Calculated properties

CaN₂ (100) (space group I4/mmm), 10.6 Å thick by PBE+D4 → density of states within about 0.2 eV of the Fermi level 0.450 states/eV per atom
Sr₃CrN₃ (0001) (space group P6₃/m), 7.9 Å thick by PBE (remark: doubtful) → mean distance to the nearest neighbour 2.121 Å, distance between the film's outermost nuclei 5.161 Å, shortest distance between two atoms 1.727 Å
TiMo3N2 (space group Imm2), (010) surface, 4.2 Å film by PBEsol → work function 3.98 eV
Pt₂GeSi (010) (space group P2₁/m), 3.6 Å thick by PBEsol → work function 4.89 eV
ZrO₂, thin (100)-oriented layer, with a thickness of about 9 Å by HSE06@PBE → calculated smallest direct gap 4.968 eV
2H-PbI₂, isolated sheet, 1-layer slab by PBE+D3(BJ) → mean electron effective mass 0.27 m_e
CrN (space group I4/mmm), Vac_N⁰, 32 atoms/cell by LAK → net spin moment of the cell 0.270 μB, largest spin moment on one atom 2.865 μB
CdZn2O3 (space group P3m1), Fe substituting for Zn (site 3 of 4), 1 in 12 by PBE (remark: doubtful: the moment doesn't fit the electron count, so bands are partly filled on this k-mesh) → net spin moment of the cell 4.875 μB, largest spin moment on one atom 3.826 μB
O3-LiCoO₂, Co_Li⁰, 28-atom supercell at +2% equibiaxial strain parallel to (0001), pure elements as reservoirs by PBE → formation energy 4.03 eV
Li₃LaCSe (space group Cm), As_Se, 1 in every 4 substituted by vdW-DF-cx (remark: doubtful: it includes the strain energy of another functional's geometry) → substitution energy 1.94 eV
RuCuAl₄ (space group P4/mmm), Cu_Ru⁰, 24 atoms/cell by PBEsol → density of states within about 0.4 eV of the Fermi level 0.362 states/eV per atom
Al₆P₅N (space group P31m), Nᵢ⁰, 36 atoms/cell by rSCAN → net spin moment of the cell 1 μB, largest spin moment on one atom 0.290 μB
alpha-PtO2 (space group P-3m1), sheet, 2 layers by vdW-DF-C09 → electron affinity 5.73 eV
tetragonal BaNi2As2 (space group I4/mmm), (100) surface, 8.3 Å film by PBE → density of states within about 0.2 eV of the Fermi level 0.865 states/eV per atom
C14 ScMn₂ (10-10), 4.2 Å thick by RPBE (remark: doubtful) → work function 2.49 eV
NaCl-type HoBi by PBEsol → volume 31.0 Å³/atom; vs lab value: volume 30.20 Å³/atom (diffraction)
Y₂Sc₂InN₅ (100) (space group C2/m), 19.2 Å thick by PBE → calculated band gap 0.00 eV
Ta₂WMoN₄ (space group P-6m2), Ta_W⁰, 32 atoms/cell by PBE → density of states within about 0.4 eV of the Fermi level 0.313 states/eV per atom
Al₂SiO₅ (space group Pnnm) by MACE-MPA-0 (machine-learned potential) → formation energy -3.11 eV/atom; vs lab value: formation enthalpy -2590.3 kJ/mol (andalusite, 298 K)
TaNbC₂ (100) (space group C2/m), 11.0 Å thick by PBEsol → work function 4.07 eV
BiSbSTe₂, isolated sheet by HSE06 → calculated band gap 1.20 eV
ScYN2 (space group P4/mmm), (110) surface, 7.0 Å film by vdW-DF-C09 → ionization energy 3.01 eV
Si₂GeSn (space group P3m1), Pb_Sn, 1 in every 9 substituted by PBEsol → substitution energy 0.70 eV
IrPtSi₂ (010) (space group P2₁/m), 3.6 Å thick by SevenNet-l3i5 (machine-learned potential) → surface energy 1.08 J/m2
Pb₅S₄Se (space group R-3m) by PET-MAD-S 1.6 (machine-learned potential) → volume 27.3 Å³/atom
Zr₂CAl MAX phase (10-10), 8.5 Å thick by PBEsol → density of states within about 0.2 eV of the Fermi level 0.616 states/eV per atom
Pt2AgZn (space group P4/mmm), (110) surface, 8.1 Å film by PBE → work function 4.84 eV
Pd₂InSb (100) (space group Pmn2₁), 5.9 Å thick by r2SCAN (remark: doubtful: it includes the strain energy of another functional's geometry) → surface energy 1.03 J/m2
MnCr2O4 (space group I41md), neutral Cr-on-Mn antisite, 28-atom cell by LDA → net spin moment of the cell 1 μB, largest spin moment on one atom 4.268 μB
TiSi₃C₄ (11-20) (space group P3m1), 7.8 Å thick by TPSS → ionization energy 4.60 eV
wurtzite AlSb (space group P63mc), (11-20) surface, 8.7 Å film by r2SCAN → mean distance to the nearest neighbour 2.647 Å, distance between the film's outermost nuclei 7.022 Å, shortest distance between two atoms 2.626 Å
Cs2LiInCl6 (space group P4/mmm) by HSE06@PBE → calculated band gap 2.29 eV